Simulation summary

Calculations on K2CuNiF6 [P4mm] with PBE+U yield an E_form of -2.5 eV atom⁻¹.
Calculations on MnSn₃Te₄ [Pm3̄m] with PBE yield a unit-cell parameter a of 6.273 angstrom, a crystal density of 6.199 g/cm^3 and a nearest-neighbor distance averaged over all atoms of 3.137 angstrom.
Calculations on GaAlP₂ [P3m1] (at 1.5 GPa) with PBE yield a unit-cell parameter a of 3.860 angstrom, a cell length c of 6.352 angstrom, a crystal density of 3.215 g/cm^3, a nearest-neighbor distance averaged over all atoms of 2.367 angstrom, a shortest Al–neighbor distance in the first coordination shell of 2.364 angstrom and a maximum first-shell Al–neighbour separation r_max of 2.378 angstrom.
With r2SCAN, we obtain for Ag [Fm-3m] a mean atomic volume of 17 Å3/atom. Experimentally, it has a volume of 17.05 Å³/atom (293 K, diffraction).
With PBE, we obtain for Ni5Au2 [C2/m] an E_form of 0.1 eV atom⁻¹.
Calculations on Sn₄Ge₃Si₅ [Cm] (+1% biaxial strain in the (010) plane) with LDA yield a DOS near EF (about ±0.4 eV) of 0.066 states/eV per atom, an energy relative to the unstrained structure of 2.030 meV atom⁻¹ and a mean in-plane normal stress in the tension-positive convention of 1.286 GPa.
With LDA (VWN), we obtain for TiBiRu₂O₆ [R3] a DOS near EF (about ±0.2 eV) of 0.696 states/eV per atom.
Calculations on rock-salt YSe [Fm3̄m] with PET-OMat-S (machine-learned potential) yield a mean atomic volume of 24 Å3/atom. Experimentally, it has a volume of 23.19 Å³/atom (diffraction).
Calculations on Ga₅NAs₄ [R3m] with LDA yield a DOS near EF (about ±0.2 eV) of 0.075 states/eV per atom.
With rev-vdW-DF2, we obtain for MgZnO2 [R-3m] a crystal density of 4.332 g/cm^3, a nearest-neighbor distance averaged over all atoms of 1.965 angstrom, a unit-cell parameter a of 3.404 angstrom, a cell length c of 27.89 angstrom and an avg. NN distance at the Mg site (4 neighbors) of 2.012 angstrom.
Calculations on HfVTi₂O₈ [P422] with PBEsol yield an E_form of -3.0 eV atom⁻¹.
Calculations on In₂AlP₂As [Imm2] with GLLB-SC yield a calculated energy gap of 2.1 eV.